Experiment gives CaSi2 (P-3m1) a volume of 22.25 Å³/atom (diffraction). LAK gives 3R-CaSi₂ a V/N of 22.5 Å³/atom.
LDA predicts that alpha-ThSi2-type LaSi₂ has a mean density of states in a window of roughly ±0.4 eV centred on EF of 0.537 states/eV per atom.
PET-OMat-S (machine-learned potential) gives TaCo (Immm) a modulus of rigidity (Hill average) of 66.40 GPa, an aggregate Young's modulus Y (VRH) of 181.1 GPa, an E − E(Pnma) of 61.89 meV per atom, a νH of 0.364, a polycrystalline longitudinal sound velocity of 4.747 km/s and a polycrystalline shear wave velocity of 2.197 km/s.
r2SCAN predicts that InGaPAs (Pmn2₁) has a V/N of 24.2 Å³/atom.
PET-OMat-S (machine-learned potential) gives Co₃Zn₂Al (I4/mmm) a ΔHf of -0.18 eV atom⁻¹.
PET-OMat-S (machine-learned potential) predicts that PuIn₂ (Fd-3m) has a V/N of 26.0 Å³/atom.
EAM (force field) gives FePdAl₂ (P4/mmm) (same cell size and shape as FeNiAl₂) (remark: without LO-TO splitting) a highest-frequency Γ mode without LO–TO splitting of 313 cm^-1.
rVV10 predicts that C12H10Cl2HgN2O4 (P-1) (-4.5% biaxial strain in the (001) plane) has a theoretical direct gap Eg,dir of 1.997 eV.
HSE06 gives a sheet of Ti2MoS6 (on the lattice of W2MoS6) a theoretical bandgap of 0.00 eV.
r2SCAN gives AuCu3-type LuGa₃ a mean density of states in a window of roughly ±0.4 eV centred on EF of 0.360 states/eV per atom and a maximum zone-centre vibrational frequency of the computational cell of 195.6 cm^-1.
CHGNet 0.3.0 (machine-learned potential) gives B2 LuZn ((001) in-plane biaxial strain of -2.4%, no out-of-plane cell relaxation) an energy relative to the unstrained structure of 9.646 meV per atom and a half-trace of the in-plane stress tensor (compression negative) of -3.197 GPa.
HSE06 predicts that C₆Cl₄Te₆Ru₂ (C2/m) (at a pressure of 2 GPa) has a theoretical direct gap Eg,dir of 1.834 eV and a mh* (harmonic average over directions) of 1.222 m_0.
vdW-DF2 predicts that AgInSe₂ (P4₂/m) (under uniaxial strain of +0.5% in the [100] direction) has an electron effective mass m* of 0.40 m_0.
LDA (VWN) gives RbErS₂ (R-3m) a maximum local spin moment of 2.691 μ_B.
As measured, unstrained NbB (B_f, Cmcm) has a band gap of 0 eV (a metal, no gap). PBEsol+DMFT predicts that CrB-type NbB (under uniaxial strain of -1% in the [100] direction) has a theoretical bandgap of 0.00 eV.
WC predicts that Zn₂AlNSe₂ (Cmc2₁) has a theoretical direct gap Eg,dir of 1.671 eV.